Simulation summary

| compound | space group | case | method | remark | result | experiment |
|---|---|---|---|---|---|---|
| chalcopyrite ZnSnAs2 | I-42d | - | DFT-HSE06 | - | net spin moment 0.0 μ_B/atom | - |
| HoNbO3 | P2_1, No. 4 | - | r2SCAN+U | 4f levels left out | calculated E_gap 1.6 eV | - |
| Rh4Pd6CdSi5 | Pm, No. 6 | - | DFT-PBEsol | - | mean atomic volume 14 Å3/atom | - |
| Zr2Ta2O9 | P2/m, No. 10 | - | DFT-r2SCAN | - | mean atomic volume 14 Å3/atom | - |
| NdTa2O6 | Pmma | - | DFT-r2SCAN | - | polarised reflectance contrast ΔR at 633 nm 13 points | - |
| Na2SeO4 | Fddd, No. 70 | gap: G0W0 | G0W0 from r2SCAN | - | calculated lowest direct QP bandgap (G0W0, before subtracting the exciton binding energy) 7.57 eV | - |
| PbHfV2O8 | P2_1/c, No. 14 | - | r2SCAN+U | - | G 42.7 GPa; Young's modulus 114 GPa | - |
| double perovskite Sr2MgWO6 | I4/m, No. 87 | - | r2SCAN+U | - | mean atomic volume 12 Å3/atom | - |
| Mg6B2N | P-6m2, No. 187 | - | DFT-PBEsol | - | heat of formation -0.2 eV atom⁻¹ | - |
| PON | I4_1/a, No. 88 | - | r2SCAN, from the elastic constants | - | compressional wave speed in the polycrystal 4.99 km s⁻¹; polycrystalline shear wave velocity vs 3.78 km s⁻¹; elastic Debye temperature 455 K | - |
| beta-Ge3N4 | P63/m | temperature: 300 | Boltzmann equation in r2SCAN | - | r2SCAN BTE lattice thermal conductivity at 300 K, averaged over x, y and z 59.50 W/(m·K); r2SCAN BTE phonon thermal conductivity κph in the direction of poorest heat conduction at 300 K 37.17 W/(m·K); r2SCAN Boltzmann-transport lattice thermal conductivity anisotropy (highest/lowest direction) at 300 K 2.80; average phonon linewidth-to-frequency ratio at 300 K from the Boltzmann transport equation with r2SCAN 0.22 %; ratio of coherence conductivity κc to total lattice thermal conductivity κL at 300 K (BTE with the r2SCAN functional) 0.32 % | - |
| paramontroseite VO2 | - | - | r2SCAN+U | - | mean atomic volume 11 Å3/atom | volume 11.21 Å³/atom (diffraction) |
| CsKTi4V6O24 | R-3, No. 148 | - | r2SCAN+U | - | G 40 GPa; Young's modulus 90 GPa | - |
| (NO)(PF6) | P1, No. 1 | - | the Bethe-Salpeter equation for an X-ray absorption spectrum (on r2SCAN's bands) | - | N K-edge XANES first-peak cross section (BSE) 16.46 Mb | - |
| Sr3(AsO4)2 | R-3m, No. 166 | - | DFT-r2SCAN | - | mean atomic volume 14 Å3/atom | - |
| ZnGaPS | R3m, No. 160 | - | DFT-r2SCAN | - | G 47 GPa; Young's modulus 118 GPa | - |
| Ir3Ge2Te | Pnma | - | r2SCAN, with independent particles | - | 193 nm k value of the film 2.57; index of refraction of the film at 193 nm 2.26; thickness for OD 3 at 193 nm 40 nm | - |
| ZnVN2 | I-42d | (112) surface | DFT-r2SCAN | - | surface energy per unit area 1.3 J m⁻² | - |
| SnTe | Pnma, No. 62 | - | r2SCAN+rVV10 | - | bulk modulus B0 26 GPa | SnTe (Fm-3m): bulk modulus 37.8 GPa (isotropic average of measured elastic constants) |
| CaAs2O6 | P-31m, No. 162 | temperature: 300 | Boltzmann equation in r2SCAN | - | r2SCAN BTE lattice thermal conductivity at 300 K, averaged over x, y and z 17.08 W/(m·K); r2SCAN BTE phonon thermal conductivity κph in the direction of poorest heat conduction at 300 K 7.79 W/(m·K); r2SCAN Boltzmann-transport lattice thermal conductivity anisotropy (highest/lowest direction) at 300 K 2.79; average phonon linewidth-to-frequency ratio at 300 K from the Boltzmann transport equation with r2SCAN 0.90 %; ratio of coherence conductivity κc to total lattice thermal conductivity κL at 300 K (BTE with the r2SCAN functional) 2.00 % | - |
| Fe3Pt | Pm-3n, No. 223 | - | DFT-r2SCAN | - | crystallographic density Dx 11.40 g/cc; energy relative to competing phases -3 meV per atom; cohesive energy per atom 5.12 eV atom⁻¹; N(EF) 0.51 per eV per atom | - |
| RbTlVO3 | P2_1/m, No. 11 | - | r2SCAN+U | - | heat of formation -2.0 eV atom⁻¹ | - |
| KSnSb | P6_3mc, No. 186 | - | r2SCAN+rVV10 | - | crystallographic density Dx 4.31 g/cc; energy relative to competing phases -38 meV per atom; cohesive energy per atom 2.82 eV atom⁻¹ | - |
| orthorhombic perovskite NaTaO3 | Pnma, No. 62 | - | DFT-r2SCAN | - | mean atomic volume 12 Å3/atom | volume 12.54 Å³/atom (diffraction) |